Simulation summary

Within r²SCAN, the (111) surface plane of tetragonal Mg₃Rh₂Pd₂Pb (space group No. 123) is found to have a γ_surf of 1.1 J m⁻².

Within r²SCAN, the (101̄0) surface plane of hexagonal NaNd₃SiS₇ (space group No. 173) (remark: 4f levels left out) is found to have an E_vac − E_VBM of 4.2 eV.

In experiments on CaGe2O5 (P1), the volume is 11.28 Å³/atom (diffraction). monoclinic CaGe₂O₅ (space group No. 15) was studied in r2SCAN, at 300 K with vibrations, where its r2SCAN volume at room temperature including vibrational effects equals 11.10 Å³ per atom.

The (011̄2) surface plane of rhombohedral Zr₄W₃Re₅ (space group No. 166) was studied in r²SCAN, where its γ_surf equals 3.0 J m⁻².

The (001) surface plane of monoclinic Tl₂Ti₂O₅ (space group No. 12) was studied in r2SCAN+U+rVV10, where its γ_surf equals 0.3 J m⁻².

Within HSE06, orthorhombic Be₂InAsTe₂ (space group No. 36) is found to have a calculated band-gap energy of 2.1 eV.

Within HSE06, tetragonal BiAl₂S₄ (space group No. 126) is found to have a calculated band-gap energy of 3.4 eV.

Within r²SCAN, the V_Se× defect in cubic Pd₃Se₄ (space group No. 227) (Se-rich chemical potentials) is found to have a defect formation energy of 1.4 eV.

The (211) surface plane of orthorhombic CaCuAl (space group No. 74) was studied in r²SCAN, where its γ_surf equals 0.9 J m⁻².

Within r2SCAN0, tetragonal Ba₂₆ScO₂₆N (space group No. 107) is found to have a V/N of 21 Å³ per atom.

tetragonal Na₂CdO₂ (space group No. 139) was studied in r²SCAN, where its magnetization M equals 0.0 μB per atom.

cubic MgNi (space group No. 227) was studied in r²SCAN (remark: the magnetic order is undecided), where its magnetization M equals 0.0 μB per atom.

Within PBEsol, tetragonal NaCa₂NTe (space group No. 123) is found to have a V/N of 22 Å³ per atom.

Within r2SCAN+rVV10, HgGa2SnP4 (space group I-4) is found to have a hydrogenic donor ionization energy ED of 5.9 meV, an orbit radius of a donor electron in the hydrogenic model of 86.8 Å and an effective static dielectric constant seen by a point charge of 14.2.

Within r²SCAN, orthorhombic Nb₄PtZn₂ (space group No. 65) is found to have a V/N of 16 Å³ per atom.

Within r2SCAN+U+rVV10, triclinic CuPd(HCO₃)(NO₃)₃ (space group No. 2) is found to have a V/N of 12 Å³ per atom.

Within r2SCAN+rVV10, the (0001) surface plane of rhombohedral BiSbTeSe₂ (space group No. 160) is found to have a γ_surf of 0.2 J m⁻².

Mg11PdW12O48 (space group P2) was studied in r2SCANh, where its V/N equals 11 Å³ per atom.

cubic Ti₂IrBe (space group No. 216) was studied in r²SCAN, where its enthalpy of formation equals -0.5 eV/atom.

Within RPBE, the (001) surface plane of tetragonal W₆Al₄Ge₃Si₄ (space group No. 139) (slab: large) is found to have a RPBE-calculated carbon adsorption energy ΔE_C* of 1.40 eV, a RPBE-calculated oxygen adsorption energy ΔE_O* of -1.31 eV and a RPBE adsorption energy difference E_ads(C) − E_ads(O) of 2.72 eV.

Within r²SCAN, cubic Hf₃ZrCN₃ (space group No. 221) is found to have a magnetization M of 0.0 μB per atom.

trigonal SrY₄Si₃O₁₃ (space group No. 147) was studied in r²SCAN, where its V/N equals 12 Å³ per atom.

Within r2SCAN+rVV10, tetragonal Cd₁₄SnTe₁₆ (space group No. 111) is found to have a bulk elastic modulus of 38 GPa.

The (112) surface plane of tetragonal Hf₂Sb (space group No. 129) was studied in PBEsol, where its γ_surf equals 1.5 J m⁻².